Calculated properties

Pb2ZrGeO6 (space group I4mm) (Amm2 order with 100% unlike pairs) was studied in vdW-DF-cx, where its electron effective mass equals 0.28 m₀.
KLaTi2O6 (space group Fm-3m) was studied in GW (G₀W₀@PBE), where its calculated energy gap equals 3.2 eV.
Bi4PO4I (space group C2/m) (+2% biaxial strain in the (010) plane, other dimensions held) was studied in DFT-PBEsol, where its electron effective mass equals 0.15 m₀.
VZrC2 (space group P4/mmm) (on the lattice of HfZrC2) was studied in MACE-MPA-0 (machine-learned potential), where its C44 equals 111.4 GPa, its Hill-averaged Poisson ratio equals 0.153, its longitudinal wave speed c_L in a polycrystal equals 6.803 km s⁻¹, its v_t (polycrystal) equals 4.355 km s⁻¹ and its Debye temperature derived from elastic moduli equals 607.4 K.
VReS2Te2 (space group P-6m2) (on the lattice of MoReS2Te2) was studied in vdW-DF-C09, where its electronic DOS in a window of about ±0.2 eV centered on the Fermi energy equals 0.687 states/eV per atom, its near-E_F spin polarization equals -10.95 % and its max. atomic spin moment m_s equals 0.698 Bohr magnetons.
Within r²SCAN+D3(BJ), CdI2-type MgI2 (space group P-3m1) (-0.8% biaxial strain in the (0001) plane) is found to have a cell parameter a of 4.120 Å, a unit-cell parameter c of 6.933 Å, a D_calc of 4.530 g/cm3, an average nearest-neighbor distance of 2.911 Å, a shortest Mg–X distance (X in the first shell) of 2.911 Å and a maximum distance from Mg to its first-shell neighbors of 2.911 Å. Experimentally, unstrained MgI2 (CdI2 type, P-3m1) has a = 4.14, c = 6.9 Å. Experimentally, unstrained MgI2 (P-3m1) has a density of 4.43 g/cm³ (observed density).
Within MACE-MPA-0+D3(BJ) (machine-learned potential), InAlO3 (space group R3c) (remark: without LO-TO splitting) is found to have a highest phonon wavenumber at q = 0 (without LO–TO splitting) of 673 cm^-1.
Within DFT-PBE, ReMnPt4Ga2 (space group R-3m) is found to have an electronic DOS in a window of about ±0.2 eV centered on the Fermi energy of 0.668 states/eV per atom, a near-E_F spin polarization of -3.67 % and a max. atomic spin moment m_s of 3.598 Bohr magnetons.
ordered Zr0.25Ti0.75O2 (space group Pm) (-2% uniaxial strain along [100]) was studied in DFT-PBEsol, where its calculated direct band gap equals 3.220 eV.
BaZrGe2 (space group Pmn21) (-2% uniaxial strain along [010]) was studied in DFT (LDA), where its maximum distance from Ge to its first-shell neighbors equals 3.212 Å and its mean transverse strain ε_trans equals 0.646 %.
Pt10Zn3Sn3 (space group Amm2) (-1.2% biaxial strain in the (100) plane) was studied in DFT-PBEsol, where its cell parameter a equals 8.201 Å, its b-axis lattice constant equals 7.591 Å, its unit-cell parameter c equals 7.984 Å, its D_calc equals 16.73 g/cm3, its average nearest-neighbor distance equals 2.672 Å and its shortest Zn–X distance (X in the first shell) equals 2.637 Å.
Within DFT-PBE, Cd6Te5Se (space group P31m) (+1.6% biaxial strain in the (0001) plane) is found to have a lattice strain perpendicular to the (0001) planes of -1.182 %.
Within PBEsol+D3(BJ), alpha-MgCl2 (space group R-3m) is found to have a calculated direct band gap of 5.477 eV. In the lab, it shows a band gap of 7.5 eV (estimated from Cl K X-ray emission and absorption spectra).
Within DFT-r2SCAN, LaCrTeO6 (space group P-31c) (+1.5% uniaxial strain along [11-20]) is found to have a net magnetic moment μ of 0.3 Bohr magnetons per atom.
K2Li2AsBr (space group R3m) (at 2 GPa) was studied in HSEsol, where its calculated direct band gap equals 0.895 eV.
PdNiGe (space group P3m1) was studied in PET-OMat-S (machine-learned potential), where its C44 equals 26.60 GPa, its Hill-averaged Poisson ratio equals 0.416, its longitudinal wave speed c_L in a polycrystal equals 3.787 km s⁻¹, its v_t (polycrystal) equals 1.438 km s⁻¹ and its Debye temperature derived from elastic moduli equals 201.2 K.
Au2PbSnTe4 (space group I-4) was studied in PET-OMAD-S (machine-learned potential), where its volume equals 35 A^3/atom.
ScSbSe2Te (space group R3m) was studied in PET-OMat-S+D3(BJ) (machine-learned potential), where its G_VRH equals 25.40 GPa, its isotropic Young's modulus in the Voigt–Reuss–Hill (VRH) scheme equals 64.25 GPa, its C11 equals 81.64 GPa, its C12 equals 23.03 GPa, its C13 equals 30.14 GPa and its C33 equals 80.28 GPa.
TaMo3C4 (space group Pm-3m) was studied in DFT-PBEsol, where its heat of formation equals -0.1 eV/atom.
An ultrathin sheet of SnZr2TeS2Se3 was studied in DFT-PBEsol, where its average nearest-neighbor distance equals 2.630 Å, its vertical distance between the top and bottom atoms equals 3.550 Å, its cell parameter a equals 3.694 Å, its b-axis lattice constant equals 19.74 Å and its average distance from the Zr site to its 6 nearest neighbors equals 2.692 Å.
Ta2CN (space group P3m1) was studied in DFT-r2SCAN, where its electronic DOS in a window of about ±0.2 eV centered on the Fermi energy equals 0.531 states/eV per atom.
Within DFT-PBE, TaNb2C3 (space group Immm) (on the lattice of TaNb2N3) is found to have an average nearest-neighbor distance of 2.203 Å and an average distance from the C site to its 6 nearest neighbors of 2.210 Å.
Within DFT-PBE, SnSi2O6 (space group C222) (at 7.5 GPa) is found to have a volume of 15 A^3/atom.
TiRuO3 (space group R3c) (+2% uniaxial strain along [0001]) was studied in DFT-PBEsol, where its energy relative to the unstrained structure equals 2.405 meV atom⁻¹ and its uniaxial normal stress (compression negative) equals 4.049 GPa.